Q: What does r2SCAN+D4 give for Al2In5P4As3 in R3m ((0001) biaxial strain, ε = +2.4%)?
A: The volume is 25.9 Å³ per atom.

Task: estimate the GAM result for W3MoSe12 in R-3.
Answer: volume 23.7 Å³ per atom

Task: estimate the r²SCAN result for FeAlB2O6 in R-3 (remark: not the ground state).
Answer: volume 8.5 Å³ per atom

Task: estimate the HSE06 result for FePdOTe in P4/nmm (uniaxially strained by -1.5% along [110]) (remark: doubtful: it relaxed to a cell whose proportions differ from the given one's by over 8%).
Answer: volume 17.2 Å³ per atom

Q: What does PET-OMAD-S (machine-learned potential) give for Zn4Ag2Au4SrBa in C2/m?
A: The volume is 20.7 Å³ per atom.

Task: estimate the MACE-MPA-0 (machine-learned potential) result for BaSiP2O8 in C2/m (1.5 GPa).
Answer: volume 12.8 Å³ per atom

Q: What does GGA-PBEsol give for wurtzite GaP in P63mc (at 1 GPa)?
A: The volume is 19.8 Å³ per atom.
Measurements on GaP (F-43m) at ambient pressure find a volume of 20.24 Å³/atom (diffraction).

Q: What does LDA give for Mg2TeS in Cm?
A: The volume is 27.0 Å³ per atom.

Q: What does r²SCAN give for Pt4ScY3 in P4/mmm?
A: The volume is 20.2 Å³ per atom.

Q: What does r²SCAN give for dinickel boride in P-62m?
A: The volume is 8.7 Å³ per atom.
In the lab, Ni2B (I4/mcm) shows a volume of 8.82 Å³/atom (diffraction).

Task: estimate the vdW-DF2 result for Ru2Mo3Cr in R-3m ((11-20) biaxial strain, ε = -2.4%).
Answer: volume 15.6 Å³ per atom

Task: estimate the HISS result for AgZnSrBa in F-43m.
Answer: volume 33.4 Å³ per atom

Q: What does r²SCAN give for Tl2CdZnF6 in P4/mmm (at 6 GPa)?
A: The volume is 14.6 Å³ per atom.

Task: estimate the HSE06 result for In3AuBa2 in Cm ((001) biaxial strain, ε = +1.5%).
Answer: volume 31.9 Å³ per atom

Task: estimate the rev-vdW-DF2 result for CaLuNO in Pmma.
Answer: volume 16.1 Å³ per atom

Q: What does GGA-PBEsol give for MgNiAl2 in Cmcm?
A: The volume is 15.5 Å³ per atom.

Q: What does HSE06 give for MgBe3S2Te2 in R3m?
A: The volume is 20.4 Å³ per atom.

Q: What does vdW-DF-cx give for AuRb3KICl2 in Pm?
A: The volume is 39.1 Å³ per atom.

Q: What does LDA give for GaSc2 in I4/mmm?
A: The volume is 19.3 Å³ per atom.

Task: estimate the PET-OMat-S (machine-learned potential) result for HfCdNAs in R-3m.
Answer: volume 18.4 Å³ per atom

Task: estimate the rVV10 result for SnCdS2 in Amm2.
Answer: volume 23.9 Å³ per atom

Task: estimate the GGA-PBEsol result for Co3CrV2Ta6 in Immm.
Answer: volume 14.3 Å³ per atom

Q: What does mBEEF give for IrKSe2 in R3m?
A: The volume is 23.0 Å³ per atom.

Task: estimate the r²SCAN result for Pd4TiW in P4/mmm.
Answer: volume 15.1 Å³ per atom

Q: What does GGA-PBEsol give for rock-salt zinc monoxide in Fm-3m ((110) biaxial strain, ε = -0.75%)?
A: The volume is 9.6 Å³ per atom.
When unstrained ZnO (P63mc) is measured, the volume is 11.90 Å³/atom (293 K, diffraction).

Q: What does rev-vdW-DF2 give for K2CsBr3 in Immm (4 GPa)?
A: The volume is 33.8 Å³ per atom.

Q: What does GGA-PBEsol give for W7Ti2 in P-3m1?
A: The volume is 15.5 Å³ per atom.

Task: estimate the GGA-PBEsol result for AlBF4 in I-42m (remark: doubtful: two programs disagree under PBEsol).
Answer: volume 15.4 Å³ per atom

Task: estimate the r²SCAN result for Sr6SeSTe4 in C2/m.
Answer: volume 34.7 Å³ per atom

Task: estimate the HSE06 result for PdFeMn2 in Pmm2 (4 GPa) (remark: doubtful: the cells may be in different spin or electronic states, so their differences needn't come from the stated change).
Answer: volume 14.9 Å³ per atom

Q: What does PET-OMat-S+D3(BJ) (machine-learned potential) give for Sr2Ba2AsSe2I in P2/m?
A: The volume is 35.3 Å³ per atom.

Q: What does r²SCAN give for Ag3Rb2FrP2 in R-3m?
A: The volume is 29.8 Å³ per atom.